{"formula": "CaGeN2", "sg": "R-3m", "xc": "AM05", "computed band gap [eV]": 0.76}
{"formula": "wurtzite gallium nitride", "sg": "P6_3mc", "xc": "PBE0", "computed band gap [eV]": 3.95, "experimental value": "band gap = 3.34 eV"}
{"formula": "Li3Au", "sg": "Fm-3m", "case": "+3% uniaxial strain along [001]", "xc": "SCAN", "computed band gap [eV]": 0.00}
{"formula": "ordered Sc0.5Al0.5N", "sg": "P3m1", "xc": "GW (G0W0 from PBE)", "computed band gap [eV]": 4.50}
{"formula": "GaAlN2", "sg": "P4/mmm", "case": "+2.4% biaxial strain in the (001) plane, other dimensions held", "xc": "PBE+D3", "computed band gap [eV]": 0.80}
{"formula": "beta-lead(II) fluoride", "xc": "HSE06@PBE", "computed band gap [eV]": 5.69, "experimental value": "band gap = 5.0 eV (cubic)"}
{"formula": "Na2O (sodium oxide)", "sg": "Fm-3m", "xc": "GGA-PBE", "computed band gap [eV]": 1.88}
{"formula": "Ga2AlSb3", "sg": "I-4m2", "xc": "GGA-PBEsol", "computed band gap [eV]": 0.36}
{"formula": "B4PN3", "sg": "Cm", "xc": "r2SCAN+rVV10", "computed band gap [eV]": 1.47}
{"formula": "zinc-blende CdTe", "sg": "F-43m", "xc": "B3PW91", "computed band gap [eV]": 1.87, "experimental value": "band gap = 1.45 eV (298 K)"}
{"formula": "CuSe2", "sg": "Pnnm", "xc": "r²SCAN", "computed band gap [eV]": 0.00, "experimental value": "CuSe2 (Pa-3): band gap = 0 eV (a metal, no gap)"}
{"formula": "alpha-Ti", "sg": "P63/mmc", "xc": "revPBE", "computed band gap [eV]": 0.00, "experimental value": "band gap = 0 eV (a metal, no gap)"}
{"formula": "cubic lithium antimonide", "case": "[110] axis strained by +1.6%, remaining dimensions unchanged", "xc": "GW (G0W0 from PBEsol)", "computed band gap [eV]": 1.21, "experimental value": "unstrained Li3Sb (β, Fm-3m): band gap = 1.25 eV"}
{"formula": "ordered AlSb0.75P0.25", "sg": "P-43m", "xc": "HSE", "computed band gap [eV]": 1.54}
{"formula": "zinc-blende CdSe", "sg": "F-43m", "xc": "HSEsol", "computed band gap [eV]": 1.42, "experimental value": "band gap = 1.7 eV (sphalerite, 300 K, direct)"}
{"formula": "w-aluminum nitride", "case": "+2% biaxial strain parallel to (0001), zero out-of-plane strain", "xc": "HSE06@PBE", "computed band gap [eV]": 5.06, "experimental value": "unstrained AlN (2H, P63mc): band gap = 6.2 eV (300 K)"}